First-principles data

* NaAlH4 (space group Cmcm): PET-MAD-S 1.6+D3(BJ) (machine-learned potential) bulk modulus 15 GPa
* vanadium chromium boride (VCrB$_2$) (space group Amm2), at 2.5 GPa: optB86b-vdW cell volume per atom 8.6 Å3/atom
* Ga$_2$AlNP$_2$ (space group Imm2), at 8 GPa: DFT-PBEsol lowest optical phonon frequency at Γ (imaginary shown as negative) 80.61 cm⁻¹, lattice thermal conductivity at 300 K, averaged over x, y and z 33.78 W/m-K, κ$_l$,avg (300 K, no isotope scattering) 34.65 W/m-K
* beryllium cadmium zinc telluride (BeCd$_2$ZnTe$_4$) (space group R3m): r2SCAN+D4 electron band mass 0.13 m0
* CsK2Rb2F5 (space group C2/m), -3% uniaxial strain along [001]: DFT-HSE06 calculated smallest direct gap 7.808 eV
* rubidium sodium copper oxide (RbNa$_2$CuO$_2$) (space group Pnnm): DFT-r2SCAN electron band mass 0.83 m0
* Ni$_2$Fe$_3$ intermetallic (space group Immm): PBEsol+DMFT calculated E$_g$ 0.00 eV
* Ca$_2$H$_2$O$_2$ClBr (space group P3m1): OFR2 electron band mass 0.40 m0
* TiNbMoZn intermetallic (space group P4mm): DFT-PBEsol (remark: without LO-TO splitting) highest optical phonon frequency at Γ 274 cm⁻¹
* lead selenide (PbSe) (space group P2$_1$/m), at 1.5 GPa: HISS+SOC cell volume per atom 31.2 Å3/atom; vs expt.: PbSe (Fm-3m) at ambient pressure: volume 28.67 Å³/atom (298 K, diffraction)
* Nb$_4$Mo$_3$Ni intermetallic (space group Pmmm): MACE-MPA-0 (machine-learned potential) lowest optical phonon frequency at Γ (imaginary shown as negative) 90.92 cm⁻¹
* CdLuNO (space group Pmma): DD-RSH-CAM calculated E$_g$ 2.21 eV
* Ta$_2$NbAsB$_2$ (space group Amm2): DFT-r2SCAN (remark: without LO-TO splitting) highest optical phonon frequency at Γ 515 cm⁻¹
* PbGe$_2$Si$_5$ (space group Cm), on the lattice of Sn2PbSi5: DFT-r2SCAN (remark: without LO-TO splitting) highest optical phonon frequency at Γ 432 cm⁻¹
* strontium gold arsenide (SrAuAs) (space group P$\bar{6}$m2), on the lattice of SrAuP: DFT-r2SCAN average nearest-neighbor distance ⟨d$_{NN}$⟩ 2.758 angstrom, avg. NN distance at the As site (3 neighbors) 2.487 angstrom
* Ag$_2$HgGeTe$_2$S$_2$ (space group C2): evGW0@r2SCAN calculated E$_g$ 0.70 eV